First-principles data

Task: estimate the HSE06 hybrid DFT result for Nb2BiS6 (niobium bismuth sulfide) (C2/m) (-1% biaxial strain in the (001) plane).
Answer: calculated electronic band gap 0.00 eV

Q: What does DFT-LDA give for Fe5Ge7 (iron germanide) (I4mm)?
A: The calculated electronic band gap is 0.00 eV.

Q: What does HSE06 hybrid DFT give for Ag2FeCuP2O8 (P-4) (+1.5% uniaxial strain along [001]) (remark: doubtful: it relaxed to a cell whose proportions differ from the given one's by over 8%)?
A: The calculated electronic band gap is 1.46 eV.

Q: What does mBEEF give for MoReS4 (molybdenum rhenium sulfide) (P-6m2) (on the lattice of MoReSe4)?
A: The calculated electronic band gap is 0.00 eV.

When unstrained AgSbTe2 (alloy, Fm-3m) is measured, the band gap is 0.3 eV (optical reflectance).
Q: What does DFT-LDA give for AgSbTe2 (Cmmm) (on the lattice of AuSbTe2)?
A: The calculated electronic band gap is 0.00 eV.

Task: estimate the HSE06 hybrid DFT result for intermetallic Rh4Ir (R-3m).
Answer: calculated electronic band gap 0.00 eV

Q: What does r2SCAN meta-GGA give for Co2Pt (C2/m) (spins parallel)?
A: The calculated electronic band gap is 0.00 eV.

Q: What does HSE06+D3 give for Al6Se5S (P3m1) (+3% biaxial strain in the (0001) plane, other dimensions held)?
A: The calculated electronic band gap is 1.97 eV.

In experiments on Bi2GeO5 (orthorhombic, Cmc21), the optical gap is 3.35 eV (powder, nanostructure, from absorption edge near 370 nm, nanosheet microflowers, UV-vis diffuse reflectance).
Q: What does DD-r2SCANH give for Bi2GeO5 (Cmc2_1) (+2% biaxial strain in the (100) plane)?
A: The calculated electronic band gap is 4.15 eV.

Q: What does r2SCAN meta-GGA give for intermetallic Fe2Co5Ni3 (P3m1)?
A: The calculated electronic band gap is 0.00 eV.

Q: What does r2SCAN50 give for TlCu3Se2 (thallium copper selenide) (C2/m) (-1.5% biaxial strain in the (001) plane) (remark: doubtful)?
A: The calculated electronic band gap is 3.20 eV.

Task: estimate the HSE06+D3(BJ) result for CH7N7O4 (Pc) (at 4 GPa).
Answer: calculated electronic band gap 3.32 eV

Q: What does HLE17 give for InAl2GaP3As (Pm)?
A: The calculated electronic band gap is 1.89 eV.

Q: What does DD-RSH-CAM give for C14H4Br10 (P-1) (at 1 GPa)?
A: The calculated electronic band gap is 4.73 eV.

Q: What does evGW0@r2SCAN give for GaBAs2 (Pmc21)?
A: The calculated electronic band gap is 0.80 eV.

Task: estimate the GGA-PBEsol result for VW2Si6 (vanadium tungsten silicide) (Immm) (+1.6% uniaxial strain along [100]).
Answer: calculated electronic band gap 0.00 eV

Q: What does r2SCAN meta-GGA give for intermetallic RhCo5Ni4 (P3m1) (-2.25% biaxial strain in the (0001) plane, other dimensions held)?
A: The calculated electronic band gap is 0.00 eV.

Task: estimate the GW (G₀W₀@r2SCAN) result for MgV2O5 (magnesium vanadium oxide) (Cmcm) (+3.38% shear strain between [001] and [100]).
Answer: calculated electronic band gap 3.12 eV

Q: What does r2SCAN+D4 give for C3H5N5 (P2_1/c) (at 4 GPa)?
A: The calculated electronic band gap is 3.51 eV.

Q: What does r2SCAN+rVV10 give for intermetallic Zr4TiMg5 (P4/mmm) (+1% biaxial strain in the (001) plane)?
A: The calculated electronic band gap is 0.00 eV.

Task: estimate the HSE06 hybrid DFT result for HgZn3S4 (P3m1) (+2% biaxial strain in the (0001) plane).
Answer: calculated electronic band gap 1.91 eV

Task: estimate the HISS result for MoMnAs (molybdenum manganese arsenide) (P4_2/mmc).
Answer: calculated electronic band gap 0.00 eV

When unstrained MgTe (phase not stated) is measured, the band gap is 3.5 eV (approximate value).
Q: What does RS-DDH give for MgTe (P42/mnm) (+0.5% uniaxial strain along [100]) (remark: doubtful: the k-points may have missed a band edge, or a crossing of bands)?
A: The calculated electronic band gap is 3.58 eV.

Q: What does GGA-PBEsol give for intermetallic WMoRuCo5 (C2) (-0.8% uniaxial strain along [010])?
A: The calculated electronic band gap is 0.00 eV.